With GGA-PBEsol, we obtain for CdMgS2 in Cm a formation enthalpy of -1.03 eV atom⁻¹.
Calculations on hexagonal perovskite Nb4Ba5O15 with SCAN (remark: doubtful: it includes the strain energy of another functional's geometry) yield a formation enthalpy of -3.30 eV atom⁻¹.
Calculations on ThOHCl in R-3m with MACE-MPA-0+D3(BJ) (machine-learned potential) yield a formation enthalpy of -2.53 eV atom⁻¹.
Calculations on a sheet of ZrPtSSe3 in Pm (1 layer) with r²SCAN+D3(BJ) yield a formation enthalpy of -0.88 eV atom⁻¹.
With MACE-MPA-0 (machine-learned potential), we obtain for GaCuZr4 in P4/mcc a formation enthalpy of -0.28 eV atom⁻¹.
Calculations on Ga5Ni4Ru in P4/mmm with GGA-PBEsol yield a formation enthalpy of -0.40 eV atom⁻¹.
Calculations on ZnHg3S4 in Cm with r2SCAN meta-GGA yield a formation enthalpy of -0.40 eV atom⁻¹.
With GGA-PBEsol, we obtain for HgCd3BeS5 in P1 a formation enthalpy of -0.61 eV atom⁻¹.
Calculations on SrGeV2O8 in C2/m with TPSS (remark: doubtful: it includes the strain energy of another functional's geometry) yield a formation enthalpy of -2.32 eV atom⁻¹.
Experiment gives Zn2SiO4 (R-3) a formation enthalpy of -1643 kJ/mol (298 K, Kubaschewski's thermochemical tables). Calculations on Zn2SiO4-V in Imma with BEEF-vdW yield a formation enthalpy of -1.97 eV atom⁻¹.
Calculations on Ga3CuGd in I4mm with HSE06 hybrid DFT (remark: doubtful: it includes the strain energy of another functional's geometry) yield a formation enthalpy of -0.53 eV atom⁻¹.
With HSE06 hybrid DFT, we obtain for Zr2TiGa2 in P4/mbm (remark: doubtful: it includes the strain energy of another functional's geometry) a formation enthalpy of -0.62 eV atom⁻¹.
With GGA-PBEsol, we obtain for ZnPtZr in P-62m a formation enthalpy of -0.83 eV atom⁻¹.
Calculations on Al4GaP2Sb3 in Cm with rev-vdW-DF2 (remark: doubtful: it includes the strain energy of another functional's geometry) yield a formation enthalpy of -0.30 eV atom⁻¹.
Calculations on CdMgSSe in Pm with DFT-LDA (remark: doubtful: it includes the strain energy of another functional's geometry) yield a formation enthalpy of -0.94 eV atom⁻¹.
With HSE06+D3(BJ), we obtain for ReMo3TaS10 in Cm (remark: doubtful: it includes the strain energy of another functional's geometry) a formation enthalpy of -1.04 eV atom⁻¹.
With PET-MAD-S 1.6 (machine-learned potential), we obtain for SiC3N4 in Pm a formation enthalpy of 0.20 eV atom⁻¹.
With SevenNet-l3i5 (machine-learned potential), we obtain for Ag2In2SO3 in Pm (remark: doubtful: the cell's symmetry or starting geometry may have kept it from a lower structure) a formation enthalpy of -0.82 eV atom⁻¹.
With r²SCAN+D4, we obtain for K6H4ClF in C2/m (remark: doubtful: it includes the strain energy of another functional's geometry) a formation enthalpy of -1.05 eV atom⁻¹.
With r2SCAN meta-GGA, we obtain for SnAg2BeTe4 in I-4 a formation enthalpy of -0.24 eV atom⁻¹.
Calculations on VAu2AgSe4 in P-42m with GGA-PBEsol yield a formation enthalpy of -0.24 eV atom⁻¹.
Calculations on V2TiC in Cmcm with SevenNet-0 (machine-learned potential) yield a formation enthalpy of -0.46 eV atom⁻¹.
With mBEEF, we obtain for CrRuO4 in Cmmm (remark: doubtful: it includes the strain energy of another functional's geometry) a formation enthalpy of -1.68 eV atom⁻¹.
Calculations on Pb5Sn3Ru in Amm2 with r²SCAN+SOC yield a formation enthalpy of 0.10 eV atom⁻¹.
Calculations on PtCo8 in I4/mmm with r2SCAN meta-GGA yield a formation enthalpy of -0.04 eV atom⁻¹.
Calculations on MgCu2SiSTe3 in Cm with GGA-PBEsol yield a formation enthalpy of -0.34 eV atom⁻¹.
Calculations on GaInCo4Y4 in C2 with DFT-LDA (remark: doubtful: it includes the strain energy of another functional's geometry) yield a formation enthalpy of -0.35 eV atom⁻¹.
With LAK, we obtain for SnAl2Sr2BaO9 in P-3m1 (remark: doubtful: it includes the strain energy of another functional's geometry) a formation enthalpy of -2.72 eV atom⁻¹.
With SevenNet-0 (machine-learned potential), we obtain for Co3Pd5 in P4/mmm a formation enthalpy of 0.06 eV atom⁻¹.
With GGA-PBEsol, we obtain for Cu2Ac2O2SeS in Imma a formation enthalpy of -2.07 eV atom⁻¹.
In the lab, MnS2 (Pa-3) shows a formation enthalpy of -53.5 kcal/mol, or -0.773 eV/atom (298 K). With DFT-LDA, we obtain for MnS2 in P63mc (remark: doubtful: it includes the strain energy of another functional's geometry) a formation enthalpy of -0.60 eV atom⁻¹.
With r²SCAN+SOC, we obtain for CuPdZrMg in F-43m (remark: doubtful: it includes the strain energy of another functional's geometry) a formation enthalpy of -0.43 eV atom⁻¹.